First-principles data

Calculations on Ru3Al5 [I4mm] with BLYP yield a N(E) within ~0.2 eV of E_F of 0.342 states/eV per atom.
Calculations on TiMnRhSn [F-43m] (lattice parameters set to TiMnCoSn values) with r2SCAN yield a lowest optical phonon frequency at Γ (imaginary shown as negative) of 243.7 cm^-1.
Calculations on ZnSnO3 [Amm2] with WC yield a calculated minimum direct band gap of 0.522 eV. In the lab, ZnSnO3 (R-3) shows an optical gap of 3.7 eV (at an unstated temperature, by optical absorption).
Calculations on HfTiO4 [I41/amd] with LDA yield a calculated minimum direct band gap of 3.632 eV.